| crystal | space group | system | functional | remark | result | experiment |
|---|---|---|---|---|---|---|
| Be₄FeSi | No. 216 | substitutional rhenium impurity at the iron site, 12.5% Re substitution | DFT (LDA) | - | calculated largest energy gap near the Fermi level 0.706 eV; calculated energy gap between occupied and unoccupied states 0.000 eV | - |
| GeSiC | No. 1 | neutral hydrogen interstitial, 48-site supercell, all Δμ = 0 relative to the elemental phases | r²SCAN+rVV10+SOC | doubtful: it includes the strain energy of another functional's geometry | defect formation enthalpy ΔHf 0.24 eV | - |
| wurtzite zinc monoxide | No. 186 | substitutional tellurium impurity at the zinc site, site fraction 1/18 | GW (G₀W₀@r²SCAN) | doubtful | calculated largest energy gap near the Fermi level 1.457 eV | undoped ZnO (adamantine, P63mc): band gap = 3.3 eV (300 K) |
| alpha-PbO2-type germanium(IV) oxide | No. 60 | substitutional palladium impurity at the germanium site, site fraction 1/8 | v2-sregTM | - | calculated largest energy gap near the Fermi level 1.933 eV; calculated energy gap between occupied and unoccupied states 1.933 eV | undoped GeO2 (rutile, P42/mnm): band gap = 4.68 eV (10 K, optical absorption) |
| MnCoZn2 | Pmmm | - | BEEF-vdW | - | average DOS within approximately ±0.4 eV of the Fermi level 0.669 states/eV per atom; degree of spin polarisation around EF -50.17 %; max. atomic spin moment ms 3.025 μ_B | - |
| AgCuF₆ (10-10) surface | No. 148 | d_slab = 4.5 Å | DFT-HSE06 | - | calculated energy gap 2.27 eV | - |
| RuPdZnGa | No. 216 | - | r²SCAN+rVV10 | - | average DOS within approximately ±0.2 eV of the Fermi level 0.325 states/eV per atom; average vF 6.628 10⁵ m/s | - |
| Sr3PdSn3Bi2 | P-62m | (10-10) surface, 7.1 Å film | BEEF-vdW | - | average DOS within approximately ±0.2 eV of the Fermi level 0.274 states/eV per atom | - |
| lutetium(III) fluoride | No. 221 | neutral fluorine vacancy, 32-atom supercell, Lu-rich conditions | N12 | doubtful: it includes the strain energy of another functional's geometry | defect formation enthalpy ΔHf 1.68 eV | - |
| ScIn3GaN5 | Imm2 | (100) surface, 3.4 Å film | HISS | doubtful: it includes the strain energy of another functional's geometry | surface energy γ 1.11 J/m2 | - |
| In₃PAs₂ | No. 164 | - | DFT-r2SCAN | - | E_f -0.13 eV atom⁻¹ | - |
| V3Cr5 | Cmmm | neutral Cr vacancy (site 3 of 3), 32-atom cell, V-rich | N12 | doubtful: it includes the strain energy of another functional's geometry | defect formation enthalpy ΔHf 2.97 eV | - |
| ordered Hf₀.₄Zr₀.₆Se₂ | No. 12 | two-dimensional (2D) nanosheet, 2 ML | TASK | - | CBM depth below vacuum 4.80 eV | - |
| Cu2Cd3HgGa2Se8 | C2 | - | DFT-r2SCAN | - | E_f -0.58 eV atom⁻¹ | - |
| AuRhO₂ | No. 194 | - | r²SCAN+D3(BJ) | - | directionally averaged hole effective mass (harmonic mean) 4.076 m_e | - |
| SrCuCl₄ | No. 140 | - | DFT-HSE06 | - | max. atomic spin moment ms 0.627 μ_B | - |